First-principles data

Q: What does DFT (PBE) give for Ta2NbN3 (P-62c) (remark: without LO-TO splitting)?
A: The highest Γ-point phonon frequency is 666 cm-1.

Q: What does SevenNet-0 (machine-learned potential) give for scandium tantalate (C2/m)?
A: The volume per atom is 14.0 Å3/atom.

Q: What does DFT (PBE) give for the (001) surface of MgO (Fm-3m) (4.2 Å film)?
A: The conduction band minimum below the vacuum level is 1.87 eV.
Experimentally, MgO (Fm-3m) has an electron affinity of 1 eV.

Task: estimate the HSE06@PBE result for the (10-10) surface of Mg2SnS3 (P-3m1) (13.1 Å film).
Answer: E_vac − E_VBM 4.64 eV

Task: estimate the DFT (PBE) result for the (11-20) surface of Zn5S4Se (R3m) (5.8 Å film).
Answer: average nearest-neighbor distance 2.314 Å, slab thickness between the outermost nuclei 4.427 Å and minimum atomic pair distance r_min 2.275 Å

Task: estimate the PBE+D3 result for the (11-20) facet of strontium calcium fluoride Sr2CaF6 (P-3m1) (3.9 Å film).
Answer: E_vac − E_VBM 6.70 eV

Q: What does DFT-LDA give for Sb_Se (next to 3 Cr) in chromium platinum selenide CrPtSe4 (P-3m1) (1 in 16)?
A: The density of states within about 0.4 eV of the Fermi energy is 0.342 states/eV per atom, the degree of spin polarisation around E_F is 27.01 %, the total magnetic moment per cell is 9.468 μ_B and the largest local spin magnetic moment μ_spin is 2.601 μ_B.

Q: What does SCAN give for Ag_Ca (4-fold site) in dicalcium stannide (Pnma) (1 in 16) (remark: doubtful: it includes the strain energy of another functional's geometry)?
A: The substitution energy is 0.88 eV.

Q: What does PET-OMAD-S (machine-learned potential) give for intermetallic LiSc2Pt (Fm-3m)?
A: The volume per atom is 17.3 Å3/atom.

Q: What does revTPSS give for tantalum carbide (P63mc)?
A: The density of states within about 0.4 eV of the Fermi energy is 0.357 states/eV per atom.

Q: What does r2SCAN meta-GGA give for the calcium magnesium oxide CaMgO4 (P21/c)?
A: The volume per atom is 11.1 Å3/atom.

Task: estimate the r2SCAN meta-GGA result for Sn2CuAu (P-3m1).
Answer: density of states within about 0.4 eV of the Fermi energy 0.354 states/eV per atom

Task: estimate the DFT (PBEsol) result for the (10-10) surface of CrFeTe2 (P-3m1) (3.5 Å film).
Answer: average nearest-neighbor distance 2.628 Å, slab thickness between the outermost nuclei 2.313 Å and minimum atomic pair distance r_min 2.616 Å

Task: estimate the rVV10 result for a 2D form of lead tin oxide PbSnO2 (Pmm2) (1 layer).
Answer: cleaving energy 0.48 J/m^2

Task: estimate the HSE03 result for Sc2AlGaO6 (R3) (remark: doubtful: it includes the strain energy of another functional's geometry).
Answer: enthalpy of mixing ΔH_mix from the R-3 end members ScAlO3 and ScGaO3 1.715 meV/atom

Q: What does r2SCAN meta-GGA give for a (010)-oriented Al5PAs3Sb surface (Cm) (8.1 Å film)?
A: The surface energy γ is 0.80 J/m^2.

Task: estimate the PBE0@PBE result for a 2D form of aluminum monoselenide (C2/m) (4 layers).
Answer: calculated minimum direct band gap 3.558 eV

Q: What does PBE+D3(BJ) give for N_S in MoSSe (P63mc) (1 in 8)?
A: The a-axis lattice constant is 3.201 Å, the c lattice constant is 12.31 Å, the mean dopant–neighbour distance over the 3 closest atoms is 1.998 Å and the relative change in volume per atom is -1.284 %.

Task: estimate the PBE+D3(BJ) result for P_B^{×} in AlB2P3 (Cmc21) (72-atom cell, from the pure elements) (remark: doubtful: it includes the strain energy of another functional's geometry).
Answer: formation enthalpy 2.50 eV

Q: What does PW91 give for L12 MnPt3 (Pm-3m)?
A: The magnetic moment is 1.07 μB per atom.
Experimentally, MnPt3 (Pm-3m) has a saturation moment per atom of 1.01 μB.

Task: estimate the DFT (PBE) result for the (10-10) surface of ScHfSi (P63/mmc) (8.1 Å film) (remark: doubtful: it includes the strain energy of another functional's geometry).
Answer: surface energy γ 1.53 J/m^2

Q: What does DFT (PBE) give for the (11-20) facet of titanium niobium nitride TiNbN2 (P-6m2) (7.3 Å film)?
A: The density of states within about 0.2 eV of the Fermi energy is 0.495 states/eV per atom, the degree of spin polarisation around E_F is 10.44 % and the largest local spin magnetic moment μ_spin is 0.226 μ_B.

Task: estimate the DFT (PBEsol) result for a (110)-oriented chalcopyrite copper gallium diselenide surface (I-42d) (7.9 Å film).
Answer: surface energy γ 0.43 J/m^2

Task: estimate the SevenNet-l3i5 (machine-learned potential) result for Al_Pb in intermetallic Pd6ZnPb (P4/mmm) (1 in 4).
Answer: substitution energy -1.51 eV